{"formula": "BaSr2Zn3O6", "sg": "C2", "case": "6 GPa", "xc": "BEEF-vdW", "atomic volume [Å3/atom]": 16}
{"formula": "BaAu2Ga2", "sg": "I4/mmm", "xc": "SOGGA", "atomic volume [Å3/atom]": 22}
{"formula": "ordered Rb0.5Cs0.5AgAuP", "sg": "C2", "xc": "rev-vdW-DF2", "atomic volume [Å3/atom]": 33}
{"formula": "K2SnWO6", "sg": "Fm-3m", "xc": "r2SCAN50", "atomic volume [Å3/atom]": 12}
{"formula": "KTlO2", "sg": "R-3m", "xc": "SevenNet-l3i5 (machine-learned potential)", "atomic volume [Å3/atom]": 16}
{"formula": "TaVPt6", "sg": "Cmmm", "xc": "HSE06", "atomic volume [Å3/atom]": 15}
{"formula": "Cs2CaCdSb2", "sg": "P-4m2", "xc": "PET-OMAD-S (machine-learned potential)", "atomic volume [Å3/atom]": 38}
{"formula": "LaBi2O4I", "sg": "P4/mmm", "xc": "LDA", "atomic volume [Å3/atom]": 19, "measured": "volume = 19.32 Å³/atom (diffraction)"}
{"formula": "ordered LaSc2In1.5Ga1.5", "sg": "I4/mmm", "xc": "r²SCAN", "atomic volume [Å3/atom]": 23}
{"formula": "Au2GeSe2Te", "sg": "Imm2", "xc": "HSE06", "atomic volume [Å3/atom]": 27}
{"formula": "BaZnSi", "sg": "P63/mmc", "xc": "HISS", "atomic volume [Å3/atom]": 27, "measured": "volume = 26.90 Å³/atom (diffraction)"}
{"formula": "silicon", "sg": "P21/m", "case": "6 GPa", "xc": "modified Tersoff (force field)", "atomic volume [Å3/atom]": 19, "measured": "Si (Fd-3m) at ambient pressure: volume = 20.02 Å³/atom (298 K, diffraction)"}
{"formula": "ilmenite magnesium titanate", "case": "uniaxial [0001] strain of -1.5%", "xc": "r²SCAN", "atomic volume [Å3/atom]": 10, "measured": "unstrained MgTiO3 (R-3): volume = 10.25 Å³/atom (diffraction)"}
{"formula": "2H-tungsten disulfide", "sg": "P63/mmc", "case": "uniaxial [1-100] strain of -4.5%", "xc": "r2SCAN+rVV10", "atomic volume [Å3/atom]": 18, "measured": "unstrained WS2 (P63/mmc): volume = 17.68 Å³/atom (diffraction)"}
{"formula": "ZrV2Mo3", "sg": "Cmmm", "xc": "PBEsol", "atomic volume [Å3/atom]": 15}
{"formula": "RbKAuP", "sg": "P21/m", "xc": "r²SCAN", "atomic volume [Å3/atom]": 30}